Simulation summary

Q: What does DFT-PBE give for Au in Fm-3m, #225?
A: The D(E) averaged from about 0.2 eV below to about 0.2 eV above EF is 0.282 states/eV per atom, the Fermi-surface average of vF is 13.47 10⁵ m/s, the direction-averaged Drude plasma frequency is 8.976 eV and the direction-averaged ρλ is 8.350 10⁻¹⁶ Ω m².
In the lab, it shows a plasma energy of 9.03 eV.

Q: What does PBE+D3(BJ) give for TiTaSe4 in P-3m1, #164?
A: The D(E) averaged from about 0.4 eV below to about 0.4 eV above EF is 0.563 states/eV per atom.

Q: What does DFT-PBE give for 1T-PdTe2 (at 3 GPa)?
A: The lowest ω_opt(Γ) (< 0 if imaginary) is 75.64 1/cm.

Task: estimate the DFT-PBE result for MnEr2B2 in P4_2/mnm, #136.
Answer: average volume per atom 15.9 Å^3/atom

Task: estimate the DFT-PBEsol result for Ge3Si3P8 in C2.
Answer: mass per unit volume 3.478 g cm⁻³, mean NN distance 2.283 Å, a 11.38 Å, b-axis lattice constant 8.119 Å, c-axis lattice parameter 7.753 Å and conventional unit cell angle β 132.8 degrees

Task: estimate the DFT-PBEsol result for H2CdGeO4 in Pm, #6.
Answer: hole effective mass (harmonic mean over directions) 1.520 m_0

Task: estimate the SevenNet-l3i5 (machine-learned potential) result for ScBN2 in C2/m (+2.4% biaxial strain in the (001) plane, other dimensions held).
Answer: E_strained − E_unstrained 20.11 meV atom⁻¹ and avg. in-plane stress (+ = tension) 13.09 GPa

Q: What does DFT-r2SCAN give for Ni5PtFeMn in Immm, #71 (uniaxially strained by +1% along [001])?
A: The D(E) averaged from about 0.2 eV below to about 0.2 eV above EF is 0.458 states/eV per atom, the spin polarization around the Fermi energy is -36.03 % and the maximum atom-resolved spin moment is 3.583 μB.

Q: What does DFT-PBE give for BaMnSbBi in I4/mmm, #139 (remark: without LO-TO splitting)?
A: The ω_max(Γ) is 189 1/cm.

Q: What does GW (G₀W₀@PBE) give for marcasite-type RuAs2 in Pnnm?
A: The calculated bandgap is 0.81 eV.
Experiment gives RuAs2 (Pnnm) a band gap of 0.69 eV (powder, temperature-dependent resistivity).

Task: estimate the DFT-PBEsol result for Cu6Na3K3As4 in Cm, #8 (under biaxial strain of -2.25% in the (001) plane).
Answer: average volume per atom 21.2 Å^3/atom

Q: What does PBE+D3(BJ) give for CuSbSe2 in P4mm, #99?
A: The a is 4.897 Å, the c-axis lattice parameter is 3.756 Å, the mass per unit volume is 6.326 g cm⁻³, the mean NN distance is 2.543 Å and the minimum nearest-neighbour distance for Cu is 2.459 Å.